Simulation summary

Task: estimate the DFT (PBEsol) result for the (1 0 0) surface plane of ordered InP₀.₆As₀.₄ [I-4m2] (slab thickness = 6.3 Å).
Answer: average distance from each atom to its closest neighbor 2.560 Å, slab thickness between the outermost nuclei 4.827 Å and minimum interatomic distance 2.525 Å

Q: What does PW91 give for HfSi [P6₃/mmc] (remark: doubtful)?
A: The DOS within ~0.2 eV of EF is 0.298 states/eV per atom and the Fermi-surface average of vF is 4.718 10⁵ m/s.

Q: What does DFT (PBE) give for a two-dimensional crystal of Bi₃SbSe₂Te₄ (remark: doubtful)?
A: The electron affinity (EA) is 4.17 eV.

Q: What does PBE+D3(BJ) give for a neutral vacant sulfur site (site 5 of 7) in TaW₃S₇Se [P3m1] (36 atoms per supercell)?
A: The average outward relaxation of the first-neighbor shell around the defect is -0.025 Å and the displacement d_max of the most displaced host atom is 0.035 Å.

Q: What does PET-MAD-S 1.6 (machine-learned potential) give for the (1 0 0) surface plane of Sc₅AlN₆ [C2/m] (slab thickness = 19.9 Å)?
A: The surface energy per unit area is 1.32 J m-2.

Task: estimate the DFT (PBE) result for alpha-quartz GeO₂.
Answer: a-axis lattice constant 5.091 Å, lattice constant c 5.768 Å, theoretical density 4.027 g/cc, average distance from each atom to its closest neighbor 1.767 Å and Ge–neighbour distance averaged over the 4 closest atoms 1.769 Å
Experimentally, it has a = 4.987, c = 5.652 Å (alpha-quartz type, 300 K, diffraction) and a density of 4.228 g/cm³ (hexagonal, α-quartz type).

Q: What does DFT-LDA give for a zinc atom occupying an aluminum lattice site in full-Heusler TiRu₂Al (site fraction 1/8)?
A: The energy of substitution is 1.73 eV.

Q: What does DFT (r2SCAN) give for neutral titanium on the silver site (next to 2 Ag, 3 Ge, 1 Si and 6 Ti) in ordered AgTiSi₀.₅Ge₀.₅ [Pmn2₁] (24 atoms per supercell)?
A: The average outward relaxation of the first-neighbor shell around the defect is -0.033 Å and the displacement d_max of the most displaced host atom is 0.091 Å.

Q: What does DFT (PBE) give for an antimony atom occupying a sulfur lattice site in beta-Zr₂N₂S (site fraction 1/8) (remark: doubtful)?
A: The net spin magnetisation per cell is 0.215 μ_B and the largest local magnetic moment (spin contribution) is 0.047 μ_B.

Task: estimate the DFT (PBEsol) result for YLuSc₂O₆ [R3].
Answer: εs 18.5

Q: What does DFT (PBE) give for a neutral vacant lead site in rock-salt PbSe [Fm-3m] (32 atoms per supercell)?
A: The net spin magnetisation per cell is 0.022 μ_B and the largest local magnetic moment (spin contribution) is 0.001 μ_B.

Task: estimate the DFT (r2SCAN) result for the (1 1 0) surface plane of hawleyite (CdS) (slab thickness = 18.5 Å).
Answer: surface energy per unit area 0.47 J m-2

Task: estimate the PBE+D3(BJ) result for the (11-20) surface plane of ordered Mg₀.₅Cd₀.₅Se [R3m] (slab thickness = 8.6 Å).
Answer: calculated band gap 2.01 eV

Task: estimate the PBE+D3(BJ) result for a two-dimensional crystal of ordered PtSe₁.₅Te₀.₅ [P3m1] (2-layer stack).
Answer: cleavage energy Ecl 0.82 J m-2

Q: What does DFT-LDA give for a sheet of Mo2S3Se [Pm] (4 layers) (remark: doubtful)?
A: The ionization potential is 5.93 eV.

Task: estimate the PBE0 result for ordered Sc₀.₇₅Al₀.₂₅N [C2/m].
Answer: calculated maximum gap around the Fermi energy 2.072 eV and calculated highest occupied to lowest unoccupied eigenvalue gap 2.072 eV